With PET-OMAD-S (machine-learned potential), we obtain for Bi3 Ca5 (P6$_3$/mcm) an average volume per atom of 31.4 Å³ per atom.

Calculations on K1 Mo3 Te3 (P6$_3$/m) with GGA-PBE yield an average volume per atom of 27.7 Å³ per atom.

Calculations on ZnSnN2 (P-6m2) with rev-vdW-DF2 yield an average volume per atom of 15.1 Å³ per atom.

Calculations on Hf1 N4 V2 W1 (P3m1) (external pressure of 4.5 GPa) with GGA-PBE yield an average volume per atom of 9.7 Å³ per atom.

Calculations on Ge1 O6 Sr2 Zr1 (C2/m) with GGA-PBE yield an average volume per atom of 12.7 Å³ per atom.

Calculations on CuInF2Cl2 (P4mm) with DFT-LDA (remark: doubtful: it relaxed to a cell whose proportions differ from the given one's by over 8%) yield an average volume per atom of 14.7 Å³ per atom.

With PET-OMAD-S (machine-learned potential), we obtain for Al1 Cu1 La2 (P4/mmm) (-1.5% [001] uniaxial strain) (remark: doubtful: it relaxed to a cell whose proportions differ from the given one's by over 8%) an average volume per atom of 24.0 Å³ per atom.

With GGA-PBEsol, we obtain for MgV2O4 (I41/amd) (+0.5% biaxial strain in the (001) plane) an average volume per atom of 10.3 Å³ per atom. Experiment gives unstrained MgV2O4 (Fd-3m) a volume of 10.66 Å³/atom (diffraction).

Calculations on K1 La1 O6 Ti2 (Amm2) (+1% [001] uniaxial strain) with MACE-MPA-0+D3(BJ) (machine-learned potential) yield an average volume per atom of 12.0 Å³ per atom.

With GGA-PBEsol, we obtain for Bi5 Pb1 (P$\bar{6}$2m) an average volume per atom of 30.1 Å³ per atom.

Calculations on Ge1 Mg2 O6 Ti1 (R3) (ε$_{biax}$ = +0.5% in the (0001) plane) with GGA-PBEsol yield an average volume per atom of 10.1 Å³ per atom.

With GGA-PBE, we obtain for ordered In$_{0.5}$Ga$_{0.5}$P (Cm) an average volume per atom of 24.0 Å³ per atom.